Computed values

B3LYP predicts that Al2O3 (R-3) (+3% shear strain between [1-100] and [0001]) has a calculated smallest direct gap of 8.100 eV. In experiments on unstrained Al2O3 (sapphire, R-3c), the band gap is 9.0 eV (300 K).
r2SCAN meta-GGA predicts that SnGeSi2O8 (P1) has a calculated smallest direct gap of 3.711 eV.
HSE06+D3(BJ) predicts that CsHgF₃ (Pm3̄m) (same cell size and shape as CsPbF₃) has a calculated smallest direct gap of 3.635 eV.
rSCAN gives TiSiC₂ (P6₃mc) a calculated smallest direct gap of 1.286 eV.
B3LYP gives gamma-lithium orthovanadate (+3% strain along [001], no Poisson relaxation) a calculated smallest direct gap of 5.775 eV. In experiments on unstrained Li3VO4 (Pmn21), the optical gap is 3.87 eV (single crystal, UV-visible transmission edge).
HSE06 hybrid DFT gives LaLuSc₂O₆ (P3̄m1) ((0001) biaxial strain, ε = -0.5%) a calculated smallest direct gap of 4.856 eV.
HSE06@PBE predicts that Cs2PdI6 (I4/mmm) (+0.5% biaxial strain in the (001) plane) has a calculated smallest direct gap of 1.276 eV.
PBE0 gives antifluorite magnesium germanide (Fm3̄m) a calculated smallest direct gap of 2.430 eV. As measured, it has a smallest direct gap of 1.6 eV (fluorite, Γ15 to Γ1 transition, from optical spectra).